{"formula": "zinc-blende MgSe", "case": "(001) plane strained biaxially by +1.6%, remaining dimensions unchanged", "xc": "r2SCAN meta-GGA", "calculated band gap [eV]": 3.16, "measured": "unstrained MgSe (zinc blende, F-43m): band gap = 4.05 eV (300 K)"}
{"formula": "Ca2Pt2Ga", "sg": "C2/m", "xc": "HSE06 hybrid DFT", "calculated band gap [eV]": 0.00}
{"formula": "ordered In0.25Al0.25Ga0.5P", "sg": "Amm2", "xc": "DD-r²SCANH", "calculated band gap [eV]": 2.07}
{"formula": "Al8P4As3Sb", "sg": "P3m1", "xc": "r²SCANh", "calculated band gap [eV]": 1.12}
{"formula": "Ge5C3", "sg": "R3m", "case": "at the lattice parameters of Si5C3", "xc": "HSE06 hybrid DFT", "calculated band gap [eV]": 0.00}
{"formula": "Cr4NbTi", "sg": "F-43m", "xc": "PBEsol+DMFT", "calculated band gap [eV]": 0.00}
{"formula": "V2Ca2O7", "sg": "P-1", "case": "uniaxial strain ∥ [010]: +3%", "xc": "HSE06 hybrid DFT", "calculated band gap [eV]": 4.52, "measured": "unstrained V2Ca2O7 (P-1): band gap = 2.67 eV (powder, UV-visible absorption edge)"}
{"formula": "CdMg2O3", "sg": "P-3m1", "case": "(10-10) plane strained biaxially by +1.6%, remaining dimensions unchanged", "xc": "revM11", "calculated band gap [eV]": 9.21}
{"formula": "M'-type TaLuO4", "case": "-2.4% equibiaxial strain in (100)", "xc": "DFT (PBEsol)", "calculated band gap [eV]": 3.95}
{"formula": "AlIn5P4Sb2", "sg": "P3m1", "case": "uniaxial strain ∥ [1-100]: -1.5%", "xc": "HSE06 hybrid DFT", "calculated band gap [eV]": 0.00}
{"formula": "Hg2Zn3S3Te2", "sg": "R3m", "xc": "vdW-DF3-opt1", "calculated band gap [eV]": 0.00}
{"formula": "CsHSe", "sg": "P21/m", "xc": "HSE06 hybrid DFT", "calculated band gap [eV]": 3.69}
{"formula": "ordered Mg0.75Zn0.25Te", "sg": "P-43m", "xc": "HSE06 hybrid DFT", "calculated band gap [eV]": 2.77}
{"formula": "CNH6F", "sg": "R3m", "case": "+0.5% equibiaxial strain in (0001)", "xc": "rVV10", "calculated band gap [eV]": 5.82}
{"formula": "YHOSe", "sg": "P21/m", "case": "-4.5% biaxial strain in the (001) plane, other dimensions held", "xc": "HSE06 hybrid DFT", "calculated band gap [eV]": 2.80}
{"formula": "ordered K0.5Na1.5Se", "sg": "P-4m2", "xc": "DSH", "calculated band gap [eV]": 3.96}